Simulation summary

Crystal; Symmetry; Case; Method; Remark; Result; lab value
alpha-titanium; P63/mmc, hexagonal; -; MEAM (force field); -; cell volume per atom 17.4 Å^3/atom; volume = 17.66 Å³/atom (diffraction)
L12 Tl3La; Pm-3m, cubic; Hg dopant on a Tl site (Hg(Tl)), site fraction 1/24; r2SCAN meta-GGA; -; energy of substitution 0.04 eV; -
SnSSe; P3m1, trigonal; sheet, 3L; HSEsol; -; calculated minimum vertical band gap 1.734 eV; -
defect chalcopyrite ZnGa2Te4; I-4; neutral Te-on-Zn antisite, 35-atom cell, from the pure elements; PET-OMat-S (machine-learned potential); -; defect formation energy 2.27 eV; -
ordered GaTe0.5Se0.5; Cm, monoclinic; -; r2SCAN+D3(BJ); -; calculated energy gap 0.18 eV; GaTe0.5Se0.5 (alloy, monoclinic, C2/m): band gap = 1.8 eV (nanostructure, photoluminescence)
stannous fluoride (SnF2); Fm-3m, cubic; (111)-oriented surface, t_film = 16.7 Å; LAK; doubtful: it includes the strain energy of another functional's geometry; specific surface energy 0.10 J m-2; -
ordered W0.5Mo0.5Se2; P-6m2, hexagonal; Bi dopant on a Se site (Bi(Se)) (next to 3 W), site fraction 1/16; PBE+D3(BJ); -; "lattice constant a 3.280 angstrom; unit-cell parameter c 12.99 angstrom; mean dopant-site bond length (CN = 3) 2.869 angstrom; relative change in volume per atom 2.099 %"; -
ordered InP0.5As0.5; I-42d, tetragonal; -; r2SCAN meta-GGA; -; formation energy from the elements -0.38 eV/atom; -
ordered GaSe0.875S0.125; P1, triclinic; neutral Ga monovacancy (V(Ga)) (site 1 of 8), supercell size: 32 atoms, reference: pure elements; PBE+D3(BJ); -; defect formation energy 2.23 eV; -
titanium phosphide (TiP); P63/mmc, hexagonal; neutral H in an interstitial position (H(i)), 32-atom simulation cell, P-rich chemical potentials; MACE-MPA-0 (machine-learned potential); -; defect formation energy 0.67 eV; -
ordered Mg0.2Zn0.8O; R3m, rhombohedral; Ga dopant on a Zn site (Ga(Zn)) (site 4 of 4), site fraction 1/12; DFT-LDA; -; calculated gap between the highest occupied and lowest unoccupied levels 0.000 eV; -
Si4CGe3; Amm2; -; GFN1-xTB (tight binding); doubtful: the average over energy may be far from the value at the Fermi level itself, and can even change the other way; N(E) within ~0.4 eV of EF 0.160 states/eV per atom; -